MnRuCo2Ge2 [P-3m1] by revPBE -> net magnetic moment μ 0.85 μ_B/atom
MnCoSiO$_4$ [No. 62] by PBE+U -> net magnetic moment μ 0.00 μ_B/atom
CoAg [Cmmm] by LAK -> net magnetic moment μ 0.95 μ_B/atom
spinel MnCr$_2$O$_4$ by revTPSS -> net magnetic moment μ 0.15 μ_B/atom; vs expt.: saturation moment per atom = 0.171 μB (spinel, net moment below Curie temperature, conical spiral structure)
VS$_2$, sheet, in the MoS$_2$ lattice by LDA (remark: doubtful: the smearing may have much effect on the result) -> net magnetic moment μ 0.00 μ_B/atom
Mn$_2$PdAu [No. 225] by r2SCAN+rVV10 (remark: not the ground state) -> net magnetic moment μ 2.22 μ_B/atom
Sr2RuTaO6 [P4/mmm], +2.25% uniaxial strain along [110], other dimensions held by LDA -> net magnetic moment μ 0.09 μ_B/atom
LuMn$_3$Fe$_4$O$_{12}$ [No. 71] by r2SCAN -> net magnetic moment μ 0.20 μ_B/atom
Mn$_2$AlSb [No. 4], -1% strain applied along the [001] axis by PBEsol -> net magnetic moment μ 1.06 μ_B/atom
gamma′-Co$_4$N, collinear AFM, moments changing sign from one (111) plane to the next by PBEsol -> net magnetic moment μ 0.00 μ_B/atom
HfTi$_2$VO$_8$ [No. 65] by PBEsol -> net magnetic moment μ 0.08 μ_B/atom
CoPd$_5$I$_2$, sheet by HSE06 -> net magnetic moment μ 0.54 μ_B/atom
CrAlO2Cl2 [Pmm2], +3% uniaxial strain along [010] by LDA+U -> net magnetic moment μ 0.50 μ_B/atom
ScRuBi$_{2}$O$_{6}$ [P4/mmm, no. 123] by PBE -> net magnetic moment μ 0.12 μ_B/atom
Re$_3$Mn$_3$In$_2$C$_2$ [No. 99], (110) plane strained biaxially by +0.5% by PBEsol (remark: not the ground state) -> net magnetic moment μ 0.68 μ_B/atom
YScV$_2$O$_6$ [No. 164], ferromagnetic configuration by r2SCAN -> net magnetic moment μ 0.40 μ_B/atom
Sr$_4$TiCr$_2$O$_{10}$ [No. 44] by r2SCAN -> net magnetic moment μ 0.23 μ_B/atom
ordered Hf$_{0.5}$Ti$_{0.5}$N [No. 187] by PBEsol -> net magnetic moment μ 0.17 μ_B/atom
Fe$_3$Se$_4$ [No. 12], ferromagnetic configuration by PBEsol (remark: doubtful) -> net magnetic moment μ 0.42 μ_B/atom; vs expt.: Fe3Se4 (ordered NiAs type, C2/m): saturation moment per atom = 0.0986 μB
CoPdSi [P-62m], spins ferromagnetic by LDA -> net magnetic moment μ 0.00 μ_B/atom
pseudobrookite Fe$_2$TiO$_5$, (100) plane strained biaxially by +3% by PBE+U -> net magnetic moment μ 0.00 μ_B/atom
TaWCo$_4$ [No. 216] by r2SCAN -> net magnetic moment μ 1.19 μ_B/atom
Gd$_5$Ni$_6$Ga$_{11}$ [No. 65] by PBE+U -> net magnetic moment μ 1.63 μ_B/atom
CrSBr [No. 59], ferromagnetic configuration by HSE06 -> net magnetic moment μ 1.00 μ_B/atom; vs expt.: CrSBr (orthorhombic layered van der Waals, Pmmn): saturation moment per atom = 0.9167 μB (single crystal, in a saturating field, magnetization)
BiNiO$_3$ [No. 161], collinear AFM, moments changing sign from one (0001) plane to the next by LDA (remark: doubtful) -> net magnetic moment μ 0.00 μ_B/atom
Ti$_2$NbVO$_8$ [No. 8] by r2SCAN -> net magnetic moment μ 0.17 μ_B/atom
Ti$_2$VSnSe$_8$ [No. 164] by LDA -> net magnetic moment μ 0.09 μ_B/atom
Mo$_4$AlS$_8$ [No. 216], (001) plane strained biaxially by +1.5% by r2SCAN -> net magnetic moment μ 0.08 μ_B/atom
CoBi$_2$GeO$_6$ [No. 146], (0001) plane strained biaxially by -1.5% by PBE -> net magnetic moment μ 0.30 μ_B/atom
Ta$_4$NiP [No. 124] by PBE -> net magnetic moment μ 0.00 μ_B/atom
MnFeC$_2$O$_6$ [No. 148] by PBEsol -> net magnetic moment μ 0.10 μ_B/atom
NbZrTi2O8 [P-4m2] by optB88-vdW -> net magnetic moment μ 0.07 μ_B/atom